Calculated properties

PET-OMat, harmonic, on a structure that the potential relaxed and DFT didn't gives Nd2Zr2O7 [Fd-3m] (remark: without LO-TO splitting) a highest zone-center phonon of 727 cm-1.
QSGW with the vertex gives rocksalt rubidium chloride (structure relaxed with r2SCAN+rVV10) a theoretical least direct gap of 8.65 eV. Experiment gives it a band gap of 8.2 eV (NaCl type).
HSEsol predicts that scheelite-type sodium periodate has a theoretical band gap of 4.0 eV.
RPA gives chalcopyrite-type ZGP (r2SCAN-optimized structure) a bulk modulus of 87 GPa. In the lab, ZnGeP2 (I-42d) shows a bulk modulus of 79 GPa (energy-dispersive x-ray diffraction in a diamond anvil cell).